- NiS2 in P-3m1: BEEF-vdW formation enthalpy -0.23 eV atom⁻¹ [expt.: NiS2 (Pa-3): formation enthalpy = -0.49 eV/atom (298 K)]
- LaSm5IrSe2 in Amm2: MACE-MPA-0 (machine-learned potential) formation enthalpy -0.92 eV atom⁻¹
- Nb2Si2CGe3 in Cmm2: MS-B86bl (remark: doubtful: it includes the strain energy of another functional's geometry) formation enthalpy 0.28 eV atom⁻¹
- USi2 in I4_1/amd: r2SCAN formation enthalpy -0.27 eV atom⁻¹ [expt.: formation enthalpy = -131 kJ/mol (direct-reaction calorimetry)]
- LiAgIn2Se4 in Ama2: PBEsol formation enthalpy -0.56 eV atom⁻¹
- La3Hg3Bi4 in I-43d: MACE-MPA-0 (machine-learned potential) formation enthalpy -0.57 eV atom⁻¹
- AlSnSb in P-3m1: PBEsol formation enthalpy 0.03 eV atom⁻¹
- NbNi2 in I4/mmm: PET-OMat-S (machine-learned potential) formation enthalpy -0.24 eV atom⁻¹
- CdZnS2 in Pna2_1: LDA (remark: doubtful: it includes the strain energy of another functional's geometry) formation enthalpy -0.77 eV atom⁻¹
- Ca2Co3As4 in P4mm: LDA formation enthalpy -0.72 eV atom⁻¹
- Cd2STe in R3m, R3m order with 38% unlike pairs: HSE06 formation enthalpy -0.62 eV atom⁻¹
- Sc2TiP3 in P-3m1: PBEsol formation enthalpy -1.42 eV atom⁻¹
- MoCu3 in Fm-3m: TM formation enthalpy 0.35 eV atom⁻¹
- Pt2Fe5Pd in Imm2: optPBE-vdW (remark: doubtful: it includes the strain energy of another functional's geometry) formation enthalpy 0.05 eV atom⁻¹
- LaIrGe2 in Cmcm: PET-OMat-S (machine-learned potential) formation enthalpy -0.82 eV atom⁻¹
- Sr7In3O2 in Cmmm: r2SCAN formation enthalpy -1.32 eV atom⁻¹